Crystal & Symmetry & System & experimental value & Functional & Remark & Result \\
\hline
O$_{5}$RuW & Amm2, No. 38 & -0.75% (100) biaxial strain & - & GGA-PBEsol & - & a 3.731 Å; unit cell dimension b 3.875 Å; cell parameter along the c axis 12.19 Å; crystallographic density D$_{x}$ 6.880 g/cc; mean NN distance 1.871 Å; shortest O nearest-neighbour distance 1.782 Å \\
Ni3Sn2Bi2 & Cm & +2% uniaxial strain along [100], other dimensions held & - & r²SCAN & - & electronic DOS in a window of about ±0.2 eV centered on the Fermi energy 0.504 states/eV per atom \\
C$_{2}$CdCo$_{6}$Ti & P4/mmm, No. 123 & - & - & r²SCAN & - & ΔH$_{f}$ 0.02 eV/atom \\
InNaO$_{2}$ & R-3m, No. 166 & +2.4% (0001) biaxial strain & - & revPBE+D3 & doubtful & direction-averaged hole mass m$_{h}$ (harmonic mean) 3.323 m_0 \\
Al$_{2}$GaInN$_{4}$ & Pm, No. 6 & -0.75% [100] uniaxial strain & - & HSE06@PBE & - & theoretical smallest direct gap 2.922 eV \\
MoNbO$_{4}$ & - & two-dimensional structure, biaxial strain ε$_{∥}$ = +3.6% & - & GGA-PBEsol & - & workfunction 7.25 eV \\
In$_{4}$Te$_{2}$SeS & Cm, No. 8 & -2.25% biaxial strain parallel to (100), zero out-of-plane strain & - & GGA-PBE & - & theoretical smallest direct gap 0.518 eV \\
orthorhombic Se$_{2}$Si & - & +3% (100) biaxial strain & - & PBEsol+D3(BJ) & - & direction-averaged hole mass m$_{h}$ (harmonic mean) 1.284 m_0 \\
MoS$_{3}$SeW & P3m1, No. 156 & -1.5% [1-100] uniaxial strain & - & GFN1-xTB (tight binding) & doubtful & CBM effective mass 1.30 m_0 \\
BiO$_{4}$Ta & Cmmm, No. 65 & - & BiO4Ta (P-1): band gap 2.77 eV (powder, UV-visible diffuse reflectance) & HSE06@PBE & - & theoretical smallest direct gap 3.200 eV \\
Mo$_{2}$TaW$_{3}$ & Cm, No. 8 & -3% [010] uniaxial strain & - & GGA-PBEsol & - & electronic DOS in a window of about ±0.2 eV centered on the Fermi energy 0.414 states/eV per atom; strain energy per atom 15.97 meV/atom; uniaxial stress σ (positive in tension) -10.56 GPa \\
γ-MoC & P-6m2 & - & - & r²SCAN & - & lowest zone-centre optic mode frequency (negative when imaginary) 514.6 1/cm \\
Ge3Hf3N8 & R3 & - & - & GGA-PBEsol & - & atomic volume 13.3 A^3/atom \\
N$_{3}$Nb$_{2}$Ta & Pmn2$_{1}$, No. 31 & +1.6% (001) biaxial strain & - & r²SCAN & - & a 2.996 Å; unit cell dimension b 8.782 Å; cell parameter along the c axis 5.064 Å; crystallographic density D$_{x}$ 10.19 g/cc; mean NN distance 2.231 Å; shortest Nb nearest-neighbour distance 2.232 Å \\
CuLiSi & P-62m, No. 189 & - & - & SevenNet-0 (machine-learned potential) & - & ΔH$_{f}$ -0.14 eV/atom \\
Al$_{2}$Ga & I4/mmm, No. 139 & +0.8% [100] uniaxial strain & - & SCAN & - & theoretical VBM–CBM gap 0.00 eV \\